Task: estimate the r²SCAN result for Ga5RhRu4 in P4/mmm, No. 123.
Answer: EFG tensor eigenvalue V_zz for Rh -1.43 ×10²¹ V/m² and η of the EFG at Rh 0.00

Q: What does r²SCAN give for InRaIO6 in P312, No. 149?
A: The CBM effective mass is 0.48 mₑ.

Task: estimate the r²SCAN result for WZrCu6S8 in F-43m, No. 216.
Answer: heat of formation -0.65 eV/atom

Task: estimate the r²SCAN result for AlNbMn2 in P4/mmm, No. 123.
Answer: density of states at the Fermi level 0.54 per eV per atom

Q: What does r²SCAN + spin-orbit coupling give for SnPt2O6 in C2/m, No. 12?
A: The magnitude of the valence-band spin splitting is 0.00 meV, the spin-splitting coefficient α_VB is 0.00 eV Å, the SOC-induced conduction-band spin splitting is 0.00 meV and the conduction-band spin-splitting coefficient α is 0.00 eV Å.

In experiments on As2Se3 (P21/c), the band gap is 1.99 eV (single crystal, 10 K, electroabsorption).
Q: What does r²SCAN + spin-orbit coupling give for As2Se3 in Pnma, No. 62?
A: The r2SCAN gap with SOC is 0.89 eV.

Task: estimate the r²SCAN result for Sc5Ir6Ga in Immm.
Answer: density of states at the Fermi level 0.098 per eV per atom

Task: estimate the r²SCAN result for NiLaP in I41md, No. 109.
Answer: modulus of rigidity (G) 52.5 GPa, Young's modulus (Y) 136 GPa, negative ratio of transverse to axial strain 0.30, D_calc 6.63 g/cm^3, bulk modulus under hydrostatic loading 112 GPa and universal anisotropy factor A_U 0.04

Task: estimate the r²SCAN result for Cu3ZrSi2 in C2/m, No. 12.
Answer: bulk modulus B 151 GPa

Q: What does r²SCAN give for ZnN2O6 in Pa-3, No. 205?
A: The modulus of rigidity (G) is 13.5 GPa, the Young's modulus (Y) is 37.2 GPa, the negative ratio of transverse to axial strain is 0.38, the D_calc is 3.00 g/cm^3, the bulk modulus under hydrostatic loading is 49.6 GPa and the universal anisotropy factor A_U is 2.3.

Q: What does HSE06 give for Rb3CuMg2Br9 in C2/m?
A: The magnitude of the largest Cu magnetic moment within atomic spheres is 0.61 Bohr magnetons.

Task: estimate the r²SCAN result for TiSc2N3 in I4/mmm, No. 139.
Answer: ħω_p 4.87 eV, √⟨v_F²⟩ 6.56 ×10⁵ m/s, product of resistivity and mean free path 14.0 ×10⁻¹⁶ Ω m², ħω_p,min 4.82 eV, maximum Drude plasma frequency 4.89 eV and resistivity × MFP along the best axis 13.6 ×10⁻¹⁶ Ω m²